| crystal | symmetry | system | measured | method | mean atomic volume [A^3/atom] |
|---|---|---|---|---|---|
| Ba2Y2LiAg3 | I4mm | -1% uniaxial strain along [001] | - | DFT (LDA) | 26.0 |
| CaF$_{2}$ | Fm$\bar{3}$m | -1.5% [111] uniaxial strain | unstrained CaF2 (Fm-3m): volume = 13.50 Å³/atom (100 K, diffraction) | DFT (r2SCAN) | 13.4 |
| Ba$_{2}$O$_{4}$Sn | P2$_{1}$/m | - | Ba2O4Sn (I4/mmm): volume = 16.17 Å³/atom (diffraction) | hybrid DFT (HSE06) | 20.5 |
| AlB2-type B$_{2}$Zr | - | +0.5% isotropic strain within the (10$\bar{1}$0) plane | unstrained B2Zr (P6/mmm): volume = 10.18 Å³/atom (diffraction) | MS1 | 10.3 |
| ScHf2Cu3 | P4/mmm | - | - | hybrid DFT (HSE06) | 17.2 |
| BaZrV2O8 | P-3m1 | - | - | HISS+SOC | 16.5 |
| Sr3PdAs4 | Immm | - | - | hybrid DFT (HSE06) | 27.3 |
| monoclinic Ga$_{2}$O$_{3}$ | - | - | volume = 10.44 Å³/atom (273 K, diffraction) | PET-OMAD-S (machine-learned potential) | 10.6 |
| BaHfO$_{8}$P$_{2}$ | P$\bar{3}$m1 | - | - | HSE12 | 14.9 |
| Mn$_{2}$O$_{6}$Y | P$\bar{3}$1m | - | - | DFT (PBEsol) | 11.0 |
| IrNaS$_{2}$ | P3m1 | - | - | hybrid DFT (HSE06) | 19.4 |
| Zr2Se | P63/mmc | +0.5% biaxial strain in the (11-20) plane | unstrained Zr2Se (Pnnm): volume = 19.98 Å³/atom (diffraction) | hybrid DFT (HSE06) | 21.7 |
| AuIn$_{4}$Ni | P4/mmm | - | - | DFT (LDA) | 20.5 |
| Al5P3As2 | Imm2 | - | - | DFT (PBEsol) | 21.4 |
| HgNaO$_{4}$Sb | I$\bar{4}$ | - | - | DFT (PBEsol) | 18.5 |
| F$_{6}$FeInSr | P3m1 | - | - | DFT (r2SCAN) | 13.8 |